We ran r2SCAN on a neutral Sb vacancy (next to 3 Ga and 1 In) in In₂GaSbAs₂ [P3m1] (36 atoms per supercell) and found that its largest local spin magnetic moment μ_spin is 0.071 μ_B.
When a substitutional Mn impurity at the Cd site in CdTe (site fraction 1/16) is calculated with PBEsol, the largest local spin magnetic moment μ_spin is 4.147 μ_B.
When InCr₃O₄Cl₄ [Pmm2] is calculated with r²SCANh, the largest local spin magnetic moment μ_spin is 2.513 μ_B.
When Cd₂Mn₃O₈ [P6₃mc] is calculated with PBEsol+U, the largest local spin magnetic moment μ_spin is 3.175 μ_B.
We ran revPBE on a neutral Zr vacancy in Li₂ZrN₂ [P3̄m1] (45 atoms per supercell) and found that its largest local spin magnetic moment μ_spin is 0.206 μ_B.
When BaSrNiWO₆ [F4̄3m] is calculated with PBEsol+U, the largest local spin magnetic moment μ_spin is 1.721 μ_B.
In experiments on Co2FeSi (Fm-3m), the ordered moment is 2.6 μB (L2_1 full Heusler, for Fe, 300 K, XMCD at L2). We ran PBE on L21 Co₂FeSi and found that its largest local spin magnetic moment μ_spin is 2.736 μ_B.
When a substitutional H impurity at the O site (4-fold site) in ordered Hf₀.₂₅Ti₀.₂₅Zr₀.₅O₂ [Fmm2] (site fraction 1/16) is calculated with r2SCAN (remark: doubtful: differences from other cells or methods may come from unequal k-meshes, smearings or other settings), the largest local spin magnetic moment μ_spin is 0.625 μ_B.